{"compound": "WPCl", "space_group": "P-6m2", "method": "rev-vdW-DF2", "average DOS within approximately ±0.2 eV of the Fermi level [states/eV per atom]": 0.674}
{"compound": "Nb2Si3C5", "space_group": "R3m", "system": "+2% uniaxial strain along [0001]", "method": "DFT-PBE", "average DOS within approximately ±0.2 eV of the Fermi level [states/eV per atom]": 0.415}
{"compound": "cobalt monogermanide", "space_group": "Pm-3m, #221", "method": "DFT-PBE", "average DOS within approximately ±0.2 eV of the Fermi level [states/eV per atom]": 0.596, "Fermi velocity averaged over the Fermi surface [10⁵ m/s]": 3.999, "spin polarisation of the electronic states near the Fermi level [%]": -33.40, "modulus of rigidity (Hill average) [GPa]": 35.64, "E_Hill [GPa]": 99.29, "C11 [GPa]": 218.3}
{"compound": "fcc copper", "method": "DFT (LDA)", "average DOS within approximately ±0.2 eV of the Fermi level [states/eV per atom]": 0.304, "Fermi velocity averaged over the Fermi surface [10⁵ m/s]": 10.93}
{"compound": "beta′-AgZn", "system": "-0.75% biaxial strain in the (001) plane", "method": "DFT-PBEsol", "average DOS within approximately ±0.2 eV of the Fermi level [states/eV per atom]": 0.242, "Fermi velocity averaged over the Fermi surface [10⁵ m/s]": 14.71, "energy relative to the unstrained structure [meV/atom]": 1.110, "average in-plane stress (tensile positive) [GPa]": -0.813}
{"compound": "Bi3Se4", "system": "two-dimensional crystal", "method": "PBEsol+D3(BJ)", "average DOS within approximately ±0.2 eV of the Fermi level [states/eV per atom]": 0.321}
{"compound": "AlLi", "space_group": "P-6m2, #187", "method": "PBE+D3", "average DOS within approximately ±0.2 eV of the Fermi level [states/eV per atom]": 0.265, "Fermi velocity averaged over the Fermi surface [10⁵ m/s]": 9.387}
{"compound": "NiAs-type platinum monobismuthide", "method": "DFT-PBEsol", "average DOS within approximately ±0.2 eV of the Fermi level [states/eV per atom]": 0.458, "Fermi velocity averaged over the Fermi surface [10⁵ m/s]": 9.123}
{"compound": "Au3Fe2", "space_group": "I4/mmm, #139", "method": "WC", "average DOS within approximately ±0.2 eV of the Fermi level [states/eV per atom]": 0.750, "maximum atom-resolved spin moment [Bohr magnetons]": 2.926}
{"compound": "KLaRu2S6", "space_group": "P4/mmm", "method": "vdW-DF-cx", "average DOS within approximately ±0.2 eV of the Fermi level [states/eV per atom]": 1.044}
{"compound": "Sc2InP3", "space_group": "P-6m2", "system": "on the lattice of Sc2GaP3", "method": "MS2", "average DOS within approximately ±0.2 eV of the Fermi level [states/eV per atom]": 0.167}
{"compound": "InMnO3", "space_group": "P6_3/mmc, #194", "system": "-2.4% biaxial strain in the (0001) plane", "method": "DFT (LDA)", "remark": "not the ground state", "average DOS within approximately ±0.2 eV of the Fermi level [states/eV per atom]": 0.171, "spin polarisation of the electronic states near the Fermi level [%]": 4.85, "maximum atom-resolved spin moment [Bohr magnetons]": 3.574, "expt.": "InMnO3 (P63cm): ordered moment 3.25 μB (for Mn, at 1.5 K, by neutron diffraction, on a powder)"}
{"compound": "KCo2Se2", "space_group": "I4/mmm", "method": "DFT-PBEsol", "average DOS within approximately ±0.2 eV of the Fermi level [states/eV per atom]": 0.791, "spin polarisation of the electronic states near the Fermi level [%]": 31.84, "maximum atom-resolved spin moment [Bohr magnetons]": 0.791, "intraband plasma frequency ω_p (isotropic average) [eV]": 3.108, "bare in-plane plasma frequency ω_p,ab [eV]": 3.508, "Drude plasma frequency for light polarized along c [eV]": 2.090, "expt.": "ordered moment 0.6 μB (for Co, give or take 0.1, at 3.5 K, by neutron diffraction, on a powder)"}
{"compound": "Co", "space_group": "Fm-3m", "method": "DFT-r2SCAN", "average DOS within approximately ±0.2 eV of the Fermi level [states/eV per atom]": 0.645, "Fermi velocity averaged over the Fermi surface [10⁵ m/s]": 5.398, "spin polarisation of the electronic states near the Fermi level [%]": -60.69, "maximum atom-resolved spin moment [Bohr magnetons]": 1.875, "expt.": "Co (cubic close-packed (fcc), nanocrystalline, Fm-3m): ordered moment 1.8 μB (film, 21.6 nm, for Co, 300 K, SQUID magnetometry)"}
{"compound": "Ni3Zn", "space_group": "Pm-3m", "system": "on the lattice of Ni3Si", "method": "DFT (LDA)", "average DOS within approximately ±0.2 eV of the Fermi level [states/eV per atom]": 1.005, "Fermi velocity averaged over the Fermi surface [10⁵ m/s]": 2.539, "spin polarisation of the electronic states near the Fermi level [%]": -34.64, "modulus of rigidity (Hill average) [GPa]": 90.05, "E_Hill [GPa]": 244.2, "C11 [GPa]": 336.8}
{"compound": "titanium", "space_group": "Fm-3m, #225", "method": "DFT-r2SCAN", "average DOS within approximately ±0.2 eV of the Fermi level [states/eV per atom]": 1.567, "Fermi velocity averaged over the Fermi surface [10⁵ m/s]": 3.482, "modulus of rigidity (Hill average) [GPa]": 39.09, "E_Hill [GPa]": 105.0, "energy relative to hcp [meV/atom]": 71.55, "expt.": "Ti (P63/mmc): shear modulus 45 GPa (298 K, annealed); Ti (hcp, P63/mmc): Young's modulus 110 GPa"}
{"compound": "Co3GePd3Si2", "space_group": "P-6, #174", "method": "DFT-PBE", "average DOS within approximately ±0.2 eV of the Fermi level [states/eV per atom]": 0.901, "spin polarisation of the electronic states near the Fermi level [%]": -49.42, "maximum atom-resolved spin moment [Bohr magnetons]": 0.608}
{"compound": "PdPtSi2", "space_group": "Pmn2_1, #31", "method": "DFT (LDA)", "average DOS within approximately ±0.2 eV of the Fermi level [states/eV per atom]": 0.268}
{"compound": "Mn3AuZn2", "space_group": "Cmmm", "method": "WC", "average DOS within approximately ±0.2 eV of the Fermi level [states/eV per atom]": 0.856, "spin polarisation of the electronic states near the Fermi level [%]": -57.44, "maximum atom-resolved spin moment [Bohr magnetons]": 3.263}
{"compound": "Bi2O6SrTi", "space_group": "P4/mmm, #123", "method": "DFT-PBEsol", "average DOS within approximately ±0.2 eV of the Fermi level [states/eV per atom]": 0.360, "spin polarisation of the electronic states near the Fermi level [%]": 57.74, "maximum atom-resolved spin moment [Bohr magnetons]": 1.756}
{"compound": "ReSSe", "space_group": "P-6m2, #187", "system": "on the lattice of WSSe", "method": "DFT (LDA)", "average DOS within approximately ±0.2 eV of the Fermi level [states/eV per atom]": 0.886, "maximum atom-resolved spin moment [Bohr magnetons]": 0.001}
{"compound": "SrTe3Zr", "space_group": "P6_3/mmc, #194", "method": "PW91", "remark": "doubtful", "average DOS within approximately ±0.2 eV of the Fermi level [states/eV per atom]": 0.429}
{"compound": "AgGaSeTe", "system": "two-dimensional crystal, on the lattice of InGaSeTe", "method": "DFT-PBE", "average DOS within approximately ±0.2 eV of the Fermi level [states/eV per atom]": 0.743}
{"compound": "Fe2ReSi2Y", "space_group": "Cmmm, #65", "system": "on the lattice of YReRu2Si2", "method": "WC", "average DOS within approximately ±0.2 eV of the Fermi level [states/eV per atom]": 1.001, "spin polarisation of the electronic states near the Fermi level [%]": -24.79, "maximum atom-resolved spin moment [Bohr magnetons]": 1.974}